vdW-DF-cx predicts that Cu3Au-type VPt₃ (+2% strain applied along the [111] axis) (remark: without LO-TO splitting) has a highest phonon wavenumber at q = 0 (without LO–TO splitting) of 190 cm^-1. DFT-PBEsol gives w-BN (P63mc) (remark: without LO-TO splitting) a highest phonon wavenumber at q = 0 (without LO–TO splitting) of 1116 cm^-1. When BN (hexagonal, AA' stacking, P63/mmc) is measured, the highest zone-centre phonon is 1366 cm⁻¹ (Raman spectroscopy). DFT-PBEsol gives ordered Hf₁.₅Zr₀.₅SnC (P3m1) (remark: without LO-TO splitting) a highest phonon wavenumber at q = 0 (without LO–TO splitting) of 594 cm^-1. DFT-r2SCAN predicts that Pt₂P₃N (P2₁) (-1.5% strain applied along the [010] axis) (remark: without LO-TO splitting) has a highest phonon wavenumber at q = 0 (without LO–TO splitting) of 723 cm^-1. DFT (LDA) predicts that half-Heusler HfIrBi (remark: without LO-TO splitting) has a highest phonon wavenumber at q = 0 (without LO–TO splitting) of 162 cm^-1. MACE-MPA-0 (machine-learned potential) predicts that RbKPdC₂ (P3m1) (remark: without LO-TO splitting) has a highest phonon wavenumber at q = 0 (without LO–TO splitting) of 1837 cm^-1. When RbKPdC2 (alloy, P-3m1) is measured, the highest zone-centre phonon is 1842 cm⁻¹ (Raman). DFT-HSE06 predicts that SnGeSiO₆ (P312) (remark: without LO-TO splitting) has a highest phonon wavenumber at q = 0 (without LO–TO splitting) of 798 cm^-1. DFT-PBEsol gives Mg₃Zr₂TiN₆ (C2/m) (remark: without LO-TO splitting) a highest phonon wavenumber at q = 0 (without LO–TO splitting) of 657 cm^-1. DFT-HSE06 gives Sc₂CH₂ (P3̄m1) ((0001) biaxial strain, ε = -0.5%) (remark: without LO-TO splitting) a highest phonon wavenumber at q = 0 (without LO–TO splitting) of 1181 cm^-1. DFT-PBEsol gives CaHfIr (P4/nmm) (remark: without LO-TO splitting) a highest phonon wavenumber at q = 0 (without LO–TO splitting) of 189 cm^-1. DFT-r2SCAN gives HfFeCoGa (F-43m) (remark: without LO-TO splitting) a highest phonon wavenumber at q = 0 (without LO–TO splitting) of 260 cm^-1. DFT-r2SCAN gives TaTiSi (I4/mmm) (remark: without LO-TO splitting) a highest phonon wavenumber at q = 0 (without LO–TO splitting) of 414 cm^-1. MACE-MPA-0 (machine-learned potential) predicts that TiHf2V (F-43m) (remark: without LO-TO splitting) has a highest phonon wavenumber at q = 0 (without LO–TO splitting) of 129 cm^-1. DFT-r2SCAN gives ordered MgS₀.₂₅Se₀.₇₅ (R3m) (remark: without LO-TO splitting) a highest phonon wavenumber at q = 0 (without LO–TO splitting) of 372 cm^-1. DFT-HSE06 gives ordered Cs₀.₅Rb₀.₅CuBr₀.₅Cl₁.₅ (Cm) (remark: without LO-TO splitting) a highest phonon wavenumber at q = 0 (without LO–TO splitting) of 219 cm^-1. PET-OMat-S (machine-learned potential) predicts that FeB₂O₄ (C2/c) (remark: not the ground state; without LO-TO splitting) has a highest phonon wavenumber at q = 0 (without LO–TO splitting) of 1097 cm^-1. DFT-r2SCAN predicts that Cr2GaB (P63/mmc) (remark: without LO-TO splitting) has a highest phonon wavenumber at q = 0 (without LO–TO splitting) of 710 cm^-1. DFT-r2SCAN predicts that W₂IrCu (I4/mmm) (remark: without LO-TO splitting) has a highest phonon wavenumber at q = 0 (without LO–TO splitting) of 217 cm^-1. MACE-MPA-0 (machine-learned potential) predicts that Pt₂Co₃ (R3̄m) (remark: without LO-TO splitting) has a highest phonon wavenumber at q = 0 (without LO–TO splitting) of 250 cm^-1. DFT-r2SCAN predicts that BaSiF₆ (R3̄m) (remark: without LO-TO splitting) has a highest phonon wavenumber at q = 0 (without LO–TO splitting) of 716 cm^-1. DFT-r2SCAN gives brownmillerite Sr2In2O5 (Ima2) (+2.4% biaxial strain in the (100) plane, other dimensions held) (remark: without LO-TO splitting) a highest phonon wavenumber at q = 0 (without LO–TO splitting) of 631 cm^-1. DFT-PBEsol predicts that ordered FrBa₀.₅Sr₀.₅F₃ (Fm3̄m) ((111) biaxial strain, ε = +1%) (remark: without LO-TO splitting) has a highest phonon wavenumber at q = 0 (without LO–TO splitting) of 422 cm^-1. rVV10 predicts that V₂ZrS₅Te (P3m1) (remark: without LO-TO splitting) has a highest phonon wavenumber at q = 0 (without LO–TO splitting) of 366 cm^-1. DFT-r2SCAN gives IrAsTe (Pmn21) (-2% biaxial strain in the (100) plane) (remark: without LO-TO splitting) a highest phonon wavenumber at q = 0 (without LO–TO splitting) of 283 cm^-1.